TaFe2C (I4/mmm, No. 139) / r2SCAN / formation enthalpy -0.2 eV/atom
CuSeS (Pmn21, No. 31) / r2SCAN+rVV10 / V/N 18 A^3/atom
HfV2C (P4/nmm, No. 129) / r2SCAN / calculated density 8.97 g cm⁻³ / E_hull (compound itself excluded from the hull) 58 meV/atom / cohesive energy (E_coh) 6.32 eV/atom / density of states at the Fermi level 0.72 per eV per atom
Mn7OsIr2Ga2 (I-4m2, No. 119) / r2SCAN / net magnetization 0.3 μB per atom
V2Cr4Ga3N3 (Cmcm, No. 63) / r2SCAN / formation enthalpy -0.6 eV/atom
Cu3MoO3 (C2/m), no spin / r2SCAN / calculated density 6.27 g cm⁻³ / cohesive energy (E_coh) 4.84 eV/atom / density of states at the Fermi level 0.173 per eV per atom
Sn(PO4)Cl (C2/c, No. 15) / r2SCAN / B_0 79 GPa
SrTa3O4 (C2/m, No. 12) / r2SCAN / V/N 14 A^3/atom
CsRb3Cr3VCl12 (R-3, No. 148) / r2SCAN+rVV10 / maximum atomic magnetic moment μ_max 3.45 μ_B / magnetization 0.21 T / energy of the lowest non-ferromagnetic order relative to the ferromagnetic state -14.1 meV per magnetic atom
(110) Ta24Os5Au3 surface (P4/mmm, No. 123) / r2SCAN / γ_surf 2.6 J/m²
LaInTe2 (I41/amd) / rev-vdW-DF2 / formation enthalpy -1.0 eV/atom
Ge3MoSe6 (P3m1, No. 156) / r2SCAN+rVV10 / calculated density 5.62 g cm⁻³ / E_hull (compound itself excluded from the hull) 114 meV/atom / cohesive energy (E_coh) 3.74 eV/atom / density of states at the Fermi level 0.11 per eV per atom
La3Hf4N3 (P21/c) / r2SCAN / calculated density 10.05 g cm⁻³ / E_hull (compound itself excluded from the hull) 79 meV/atom / cohesive energy (E_coh) 6.27 eV/atom / density of states at the Fermi level 0.64 per eV per atom
Ta2Ir5Si (P-62m, No. 189) / PBEsol / V/N 15 A^3/atom
Cu3MnGa2Rh2O9 (P-6m2, No. 187) / r2SCAN+U (remark: the magnetic order is undecided) / maximum atomic magnetic moment μ_max 2.94 μ_B / magnetization 0.00 T
MgVMo3N6 (P-31m, No. 162) / r2SCAN (remark: the magnetic order is undecided) / maximum atomic magnetic moment μ_max 0.96 μ_B / magnetization 0.00 T / magnitude of the spin polarization at the Fermi level 0.00 % / energy of the lowest non-ferromagnetic order relative to the ferromagnetic state -1 meV per magnetic atom
HfO2 (Pbcn, No. 60), treated as non-magnetic / r2SCAN / V/N 12 A^3/atom; vs experimental value: HfO2 (P21/c): volume 11.53 Å³/atom (diffraction)
YCoSi2 (R-3m, No. 166) / the RPA on formation and cohesion (on r2SCAN's orbitals) (remark: from ferromagnetic hcp Co) / formation energy E_f at the RPA level -0.71 eV/atom
K3DyF6 (P-62m, No. 189) / r2SCAN / B_0 17 GPa
Y2Pt5Bi (P-3m1, No. 164) / r2SCAN / V/N 20 A^3/atom
ZnW2O5 (R3m, No. 160) / r2SCAN / calculated density 9.47 g cm⁻³ / E_hull (compound itself excluded from the hull) 41 meV/atom / cohesive energy (E_coh) 5.92 eV/atom / density of states at the Fermi level 0.12 per eV per atom
NiS (Fm-3m, No. 225) / r2SCAN / computed electronic band gap 0.1 eV; vs experimental value: NiS (hexagonal NiAs-type, low-temperature phase, P63/mmc): band gap 0.15 eV (single crystal, optical reflectivity)
TeS4O14 (P21/c, No. 14) / r2SCAN+D4 / calculated density 3.14 g cm⁻³ / E_hull (compound itself excluded from the hull) -13 meV/atom
La2Y2Te7 (C2/m, No. 12), treated as non-magnetic / r2SCAN+rVV10 / V/N 31 A^3/atom
(12-32) Cs4BaI6 surface (R-3c, No. 167) / r2SCAN / γ_surf 0.1 J/m²
Fr4HgSb2 (R-3m, No. 166) / r2SCAN+rVV10 / computed minimum direct band gap 0.98 eV
Te (Pm-3m) / r2SCAN+rVV10 / V/N 32 A^3/atom; vs experimental value: Te (P3121): volume 34.00 Å³/atom (diffraction)
Hg2Zn3Te5 (P-4m2, No. 115) / r2SCAN+rVV10 / calculated density 6.69 g cm⁻³ / E_hull (compound itself excluded from the hull) 12 meV/atom / cohesive energy (E_coh) 2.28 eV/atom
Mg3Si9B36C (R3m) / r2SCAN / calculated density 2.51 g cm⁻³ / E_hull (compound itself excluded from the hull) -2 meV/atom / cohesive energy (E_coh) 5.80 eV/atom
Mg2Si2(BF4)3F9 (P3) / r2SCAN / V/N 12 A^3/atom
CrNb11O12 (I4/mmm, No. 139), double counting: fixed, bands: r2scan, kelvin: 600 / r2SCAN+DMFT at 600 K with a fixed double counting, paramagnetic / band gap of the paramagnetic state from DMFT 0.0 eV / ratio of the DMFT effective mass to the band mass 1.48 / coefficient of the T-linear electronic heat capacity per formula unit in DMFT 34.3 mJ/(mol K²) / largest long-time local moment (z component, paramagnetic DMFT) 1.81 μ_B / largest instantaneous local magnetic moment along one axis from DMFT 2.38 μ_B
UNb3 (P2/m, No. 10) / r2SCAN / V/N 19 A^3/atom